[hybrid DFT (HSE06)] CsMnO4Rb2 [I-4], fixed CsRb2ReO4 cell: largest local magnetic moment (spin contribution) = 1.796 μB
[DFT (PBEsol)] O4SnV [I41md], +−+− spin arrangement: magnetization M = 0.0 μB per atom
[WC] Pd3V [Pm-3m], uniaxial strain ε = +4.5% along [001]: DOS near E_F (about ±0.2 eV) = 1.222 states/eV per atom, average v_F = 2.095 10⁵ m/s, spin polarization P close to the Fermi level = 85.59 %, largest local magnetic moment (spin contribution) = 1.347 μB
[BEEF-vdW] As2BaO8Si [C2/m] (remark: doubtful): hole effective mass (harmonic mean over directions) = 2.354 mₑ
[DFT (r2SCAN)] AgCu4Sc [F-43m]: DOS near E_F (about ±0.2 eV) = 0.604 states/eV per atom, Voigt–Reuss–Hill shear modulus = 46.57 GPa, Hill Young's modulus E_H = 125.0 GPa, C11 = 189.7 GPa, C12 = 102.8 GPa, C44 = 48.79 GPa
[DFT-LDA] Fe2Co3PtNi2 [Cmmm]: heat of formation = 0.0 eV/atom
[SG4] Cd4HgTe6Zn [P3m1]: hole effective mass (harmonic mean over directions) = 0.110 mₑ, Voigt–Reuss–Hill shear modulus = 13.82 GPa, Hill Young's modulus E_H = 37.36 GPa, C11 = 60.42 GPa, C12 = 34.13 GPa
[DFT (r2SCAN)] Fe5Ge2 [Ibam], biaxially strained by -1% in the (001) plane (remark: doubtful: it relaxed to a cell whose proportions differ from the given one's by over 8%): magnetization M = 1.8 μB per atom
[DFT-LDA] O9Pb2SnTi3 [P4/mmm]: hole effective mass (harmonic mean over directions) = 0.425 mₑ
[DFT (PBEsol)] anticotunnite Li2O, uniaxial strain ε = -0.75% along [001] (remark: doubtful: the differences between the cells may be largely numerical noise or rounding): conduction-band effective mass = 0.80 mₑ
[DFT (r2SCAN)] CuNaNiSe2 [Cm]: volume per atom = 19 Å3/atom
[vdW-DF3-opt1] BrC5Cl2I2N [P21/c] (remark: doubtful): conduction-band effective mass = 0.91 mₑ
[DFT-LDA] CsCu2F6Rb [I422], 6 GPa (remark: doubtful): volume per atom = 12 Å3/atom
[DFT (r2SCAN)] GeHfO3 [Pm-3m], at 6 GPa: conduction-band effective mass = 0.29 mₑ
[DFT (PBEsol)] CsCoS2 [Immm], -1.5% biaxial strain in the (100) plane: computed bandgap = 0.0 eV
[DFT (PBEsol)] Nb2PdTe4 [C2/m]: heat of formation = -0.5 eV/atom
[PBEsol0] C4O6 [P21/c]: computed bandgap = 5.6 eV
[r²SCAN+D3(BJ)] AgSb2Se4 [R-3m], fixed AgSb2Te4 cell: mean NN distance = 2.829 Å, average Se-site bond length (first coordination sphere) = 2.878 Å
[PET-OMat-S (machine-learned potential)] C3NSi2Ti8 [Cm], applied [001]–[010] shear of +1.5%: strain energy E_s = 1.215 meV per atom, tangential stress = 2.044 GPa
[PET-OMat-S (machine-learned potential)] Ag5Al [Cmmm]: heat of formation = -0.1 eV/atom
[optB88-vdW] Ti4N5 [I4/m], +3.6% shear strain between [110] and [001]: DOS near E_F (about ±0.2 eV) = 0.241 states/eV per atom
[DFT (r2SCAN)] CoGe3Ni5 [Amm2] (remark: doubtful): Voigt–Reuss–Hill shear modulus = 65.67 GPa, Hill Young's modulus E_H = 176.1 GPa, VRH Poisson's ratio = 0.341, isotropic aggregate V_P = 5.482 km s⁻¹, transverse elastic wave velocity in the polycrystal = 2.695 km s⁻¹, Debye temperature from elastic constants = 397.6 K
[DFT (PBEsol)] O10Ru9 [P-1]: heat of formation = -0.3 eV/atom
[DFT (r2SCAN)] NTi [P63/mmc], 1.5 GPa: volume per atom = 10 Å3/atom [measured: NTi (Fm-3m) at ambient pressure: volume 9.51 Å³/atom (diffraction)]
[PET-OMAD-S (machine-learned potential)] SSn3 [Pmm2], biaxially strained by +1% in the (001) plane: strain energy E_s = 1.510 meV per atom, average in-plane normal stress (+ tensile, − compressive) = 0.935 GPa
[SevenNet-0 (machine-learned potential)] Al3As7In2Tl2 [R3m] (remark: without LO-TO splitting): top zone-centre optical mode = 306 cm-1
[DFT (PBEsol)] MgLi2SiS2Se2 [Fmm2]: density = 2.778 g/cm^3, mean NN distance = 2.292 Å
[MS1] C14H8O2 [P21/c], 1.5 GPa: computed bandgap = 2.3 eV
[N12] BrC6I2N3O6 [C2]: hole effective mass (harmonic mean over directions) = 1.910 mₑ
[SG4] Hf2FeIn [P4/mmm] (remark: doubtful): average v_F = 2.326 10⁵ m/s
[hybrid DFT (HSE06)] CoGa4La2Ru3 [P-4m2]: bulk modulus B_0 = 103 GPa
[PBEsol+DMFT] AgAl5PtRh [P3m1]: largest paramagnetic-state d-shell local moment at long times = 0.029 μB, largest instantaneous d-electron local moment = 1.081 μB, quasiparticle mass renormalization = 1.012